{"compound": "rhombohedral MgCd₃TeSe₃", "space_group": "R3m", "method": "PBEsol", "harmonic mean of the directional hole effective masses [m0]": 0.236, "Voigt–Reuss–Hill shear modulus [GPa]": 14.37, "E_VRH [GPa]": 39.16, "single-crystal elastic constant C11 [GPa]": 70.96, "single-crystal elastic constant C12 [GPa]": 37.80}
{"compound": "hexagonal TaN", "space_group": "P6̄2m", "method": "PET-MAD-S 1.6 (machine-learned potential)", "volume per atom [Å³/atom]": 11.5, "experiment": "volume = 11.34 Å³/atom (diffraction)"}
{"compound": "trigonal MoReS₄", "space_group": "P3̄m1", "system": "at 1.5 GPa", "method": "rev-vdW-DF2", "electronic DOS in a window of about ±0.4 eV centered on the Fermi energy [states/eV per atom]": 0.548}
{"compound": "tetragonal PtNi₂Ga", "space_group": "I4̄m2", "method": "PBEsol", "electronic DOS in a window of about ±0.2 eV centered on the Fermi energy [states/eV per atom]": 1.261, "mean magnitude of the group velocity on the Fermi surface [10⁵ m/s]": 2.155}
{"compound": "cubic Nb₆CoPt", "space_group": "Pm3̄", "method": "r2SCAN", "electronic DOS in a window of about ±0.2 eV centered on the Fermi energy [states/eV per atom]": 0.768, "spin polarization near the Fermi level [%]": 16.77, "highest spin moment of any atom [μB]": 1.507}
{"compound": "tetragonal TlTe", "space_group": "I4/mcm", "method": "MACE-MPA-0 (machine-learned potential)", "volume per atom [Å³/atom]": 35.7, "experiment": "TlTe (P42/nmc): volume = 31.97 Å³/atom (diffraction)"}
{"compound": "hexagonal Nb₅Sn₃C", "space_group": "P6₃/mcm", "method": "r2SCAN", "formation energy per atom [eV atom⁻¹]": -0.30}
{"compound": "cubic SiH₄", "space_group": "I4̄3m", "method": "LDA", "volume per atom [Å³/atom]": 10.9}
{"compound": "MgCdBe2Se4", "space_group": "P3m1", "method": "r2SCAN", "ΘD (elastic) [K]": 270.5}
{"compound": "rhombohedral Pb₃CdS₄", "space_group": "R3̄m", "method": "GW (G0W0 from r²SCAN)", "calculated bandgap [eV]": 1.02}
{"compound": "tetragonal La₂MnPt₃As₄", "space_group": "P4̄m2", "system": "spins alternating (100) planes", "method": "HSE06", "calculated bandgap [eV]": 0.00}
{"compound": "tetragonal Ru₂AgNiAl₄", "space_group": "P4mm", "method": "PET-OMat-S (machine-learned potential)", "formation energy per atom [eV atom⁻¹]": -0.53}
{"compound": "PuSi2", "space_group": "P6/mmm", "method": "LDA", "remark": "not the ground state", "formation energy per atom [eV atom⁻¹]": -0.56}
{"compound": "orthorhombic Lu₅TiZn₆", "space_group": "Immm", "system": "on the lattice of Y5TiZn6", "method": "PBEsol", "longitudinal sound speed in the polycrystalline material [km s⁻¹]": 3.451, "polycrystalline transverse sound velocity [km s⁻¹]": 1.968, "ΘD (elastic) [K]": 238.1}
{"compound": "tetragonal Pd₈In", "space_group": "I4/mmm", "method": "r2SCAN", "calculated bandgap [eV]": 0.00}
{"compound": "rhombohedral BaNbSb₂", "space_group": "R3̄m", "method": "r2SCAN", "electronic DOS in a window of about ±0.2 eV centered on the Fermi energy [states/eV per atom]": 0.743, "mean magnitude of the group velocity on the Fermi surface [10⁵ m/s]": 2.929}
{"compound": "cubic SrTlO₃", "space_group": "Pm3̄m", "system": "on the lattice of BaTlO3", "method": "SCAN", "electronic DOS in a window of about ±0.2 eV centered on the Fermi energy [states/eV per atom]": 0.269}
{"compound": "V4NiGaC2", "space_group": "P-6m2", "method": "rSCAN", "electronic DOS in a window of about ±0.2 eV centered on the Fermi energy [states/eV per atom]": 0.582}
{"compound": "tetragonal TaNbCo₄Mo₂", "space_group": "P4̄m2", "method": "PBEsol", "formation energy per atom [eV atom⁻¹]": 0.16}
{"compound": "tetragonal Hf₂Ti₂IrCu", "space_group": "P4/mmm", "system": "-2.4% biaxial strain in the (001) plane", "method": "LDA", "electronic DOS in a window of about ±0.2 eV centered on the Fermi energy [states/eV per atom]": 0.513, "energy relative to the unstrained structure [meV/atom]": 13.39, "⟨σ∥⟩ (tension positive) [GPa]": -5.553}
{"compound": "monoclinic GeSi₄C₄Sn", "space_group": "Cm", "method": "PET-MAD-S 1.6 (machine-learned potential)", "compression modulus [GPa]": 162}
{"compound": "tetragonal SrMg₄Ge₃", "space_group": "P4/mmm", "method": "r2SCAN", "single-crystal elastic constant C33 [GPa]": 109.6, "single-crystal elastic constant C44 [GPa]": 43.87, "ν_VRH": 0.183, "longitudinal sound speed in the polycrystalline material [km s⁻¹]": 5.464, "polycrystalline transverse sound velocity [km s⁻¹]": 3.403, "ΘD (elastic) [K]": 394.9}
{"compound": "tetragonal ZrNi₂SiGe", "space_group": "I4mm", "method": "TM", "remark": "doubtful: it includes the strain energy of another functional's geometry", "formation energy per atom [eV atom⁻¹]": -0.80}
{"compound": "cubic Ba₂YNbO₆", "space_group": "Fm3̄m", "system": "+2.4% biaxial strain in the (001) plane", "method": "LDA", "volume per atom [Å³/atom]": 15.1, "experiment": "unstrained Ba2YNbO6 (Fm-3m): volume = 14.99 Å³/atom (diffraction)"}
{"compound": "tetragonal SrMg₂Hg₂", "space_group": "I4/mmm", "system": "+1.6% biaxial strain in the (100) plane", "method": "HSE06", "volume per atom [Å³/atom]": 27.5}
{"compound": "monoclinic C₂₀H₂₈I₂O₄", "space_group": "P2₁/c", "method": "rVV10", "remark": "doubtful", "volume per atom [Å³/atom]": 10.0}
{"compound": "monoclinic TaTiW₄", "space_group": "C2/m", "system": "-0.8% uniaxial strain along [010]", "method": "r2SCAN", "lattice parameter a [Å]": 10.20, "b-axis lattice constant [Å]": 3.153, "c [Å]": 6.366, "mass density [g/cc]": 16.46, "average distance from each atom to its closest neighbor [Å]": 2.727, "smallest first-neighbour distance of titanium [Å]": 2.787}
{"compound": "Ca2YPt2PdGa3", "space_group": "Amm2", "system": "at 3 GPa", "method": "rVV10", "electronic DOS in a window of about ±0.2 eV centered on the Fermi energy [states/eV per atom]": 0.552}
{"compound": "monoclinic CoPtAl₂", "space_group": "P2₁", "system": "-0.75% uniaxial strain along [100]", "method": "PBEsol", "maximum distance from Co to its first-shell neighbors [Å]": 2.930, "⟨ε⊥⟩ [%]": 0.228}
{"compound": "orthorhombic tridymite (SiO2)", "space_group": "C2221", "system": "+1.8% shear strain between [001] and [100]", "method": "PBEsol", "energy relative to the unstrained structure [meV/atom]": 0.344, "τ [GPa]": 0.407}
{"compound": "trigonal AgPdAu₂In", "space_group": "P3m1", "method": "PET-OMat-S (machine-learned potential)", "Voigt–Reuss–Hill shear modulus [GPa]": 11.29, "E_VRH [GPa]": 32.61, "single-crystal elastic constant C11 [GPa]": 116.0, "single-crystal elastic constant C12 [GPa]": 94.77, "single-crystal elastic constant C13 [GPa]": 70.16, "single-crystal elastic constant C33 [GPa]": 167.8}
{"compound": "orthorhombic Si₂C₃", "space_group": "Imm2", "system": "at 3 GPa", "method": "HSE06", "electronic DOS in a window of about ±0.2 eV centered on the Fermi energy [states/eV per atom]": 0.084}